DFT results

formula; space group; system; theory; volume [Å³ per atom]; experimental value
Cu2HgSnTe2S2; C2; -; r2SCAN+rVV10; 25.1; -
tetragonal Pr₂CoAl₄Si₂ (praseodymium cobalt aluminum silicide); I4/mmm; -; r²SCAN; 19.2; -
Rb4OBr2; P-62m; -; r2SCAN+rVV10; 33.9; Rb4OBr2 (I4/mmm): volume = 36.52 Å³/atom (diffraction)
pyrite iron disulphide; -; ISPIN = 1; r²SCAN; 13.1; FeS2 (Pa-3): volume = 13.25 Å³/atom (diffraction)
HfPtZn2; Cmcm; -; r²SCAN; 16.2; -
cubic calcium scandium oxide (CaSc₂O₄); Fd3̄m; -; HSE; 13.3; CaSc2O4 (Pnma): volume = 12.20 Å³/atom (diffraction)
Ba8SnGe7O24; P1; -; HSE; 17.4; -
monoclinic CuRhTe₄ (copper rhodium telluride); P2₁/c; -; r²SCAN; 23.6; -
cubic Fe₂BeSi (iron beryllium silicide); Fm3̄m; ISPIN = 1; r²SCAN; 9.5; -
triclinic tetralithium pyrophosphate (Li₄P₂O₇); P1̄; -; HSE; 11.0; Li4P2O7 (P21/c): volume = 10.96 Å³/atom (diffraction)
WMo3Se8; P-6m2; -; r2SCAN+rVV10; 20.6; -
monoclinic Al₇InScLa₇O₂₄; Cm; ISPIN = 1; r2SCANh; 11.2; -